First-principles data

Task: estimate the GGA-PBEsol result for SnHfO4 in I41/a (remark: without LO-TO splitting).
Answer: highest zone-center phonon 718 cm⁻¹

Task: estimate the GGA-PBEsol result for Mg3BiH3 in Pm-3m (remark: without LO-TO splitting).
Answer: highest zone-center phonon 561 cm⁻¹

Q: What does SevenNet-l3i5 (machine-learned potential) give for B2FePt3 in #42 (remark: doubtful: it relaxed to a cell whose proportions differ from the given one's by over 8%; without LO-TO splitting)?
A: The highest zone-center phonon is 462 cm⁻¹.

Q: What does PET-MAD-S 1.6 (machine-learned potential) give for cubic double perovskite MoO6Sr2Zn (pressure: 5 GPa) (remark: without LO-TO splitting)?
A: The highest zone-center phonon is 861 cm⁻¹.

Q: What does PET-OMat-S (machine-learned potential) give for TiMoN2 in P-6 (remark: without LO-TO splitting)?
A: The highest zone-center phonon is 640 cm⁻¹.

Task: estimate the LDA result for In2SeTe in #160 (remark: without LO-TO splitting).
Answer: highest zone-center phonon 214 cm⁻¹

Q: What does GGA-PBE give for InN2Y in #166 (remark: without LO-TO splitting)?
A: The highest zone-center phonon is 555 cm⁻¹.

Task: estimate the GGA-PBE result for zinc blende gallium(III) nitride in #216 (remark: without LO-TO splitting).
Answer: highest zone-center phonon 513 cm⁻¹
Experimentally, it has a highest zone-centre phonon of 552 cm⁻¹.

Q: What does MACE-MPA-0 (machine-learned potential) give for Mg2STe in #160 (remark: without LO-TO splitting)?
A: The highest zone-center phonon is 307 cm⁻¹.

Q: What does MACE-MPA-0 (machine-learned potential) give for Cu5ZnO6 in Amm2 (remark: without LO-TO splitting)?
A: The highest zone-center phonon is 510 cm⁻¹.

Q: What does SevenNet-0 (machine-learned potential) give for GeIn2Mg3O8 in #8 (remark: without LO-TO splitting)?
A: The highest zone-center phonon is 729 cm⁻¹.

Q: What does GGA-PBEsol give for AlAsInP in #31 (remark: without LO-TO splitting)?
A: The highest zone-center phonon is 409 cm⁻¹.

Q: What does SevenNet-0 (machine-learned potential) give for CdCu2O4Si in #164 (remark: without LO-TO splitting)?
A: The highest zone-center phonon is 709 cm⁻¹.

Task: estimate the GFN1-xTB (tight binding) result for diamond (carbon) (biaxial ε_∥ = +2%, (001) plane) (remark: without LO-TO splitting).
Answer: highest zone-center phonon 1287 cm⁻¹
In experiments on unstrained C (diamond, Fd-3m), the highest zone-centre phonon is 1332 cm⁻¹ (single crystal, T2g, Raman).

Task: estimate the EAM (force field) result for MoWNi in P3m1 (remark: without LO-TO splitting).
Answer: highest zone-center phonon 211 cm⁻¹

Q: What does GGA-PBEsol give for Mo3W2 in #69 (remark: without LO-TO splitting)?
A: The highest zone-center phonon is 257 cm⁻¹.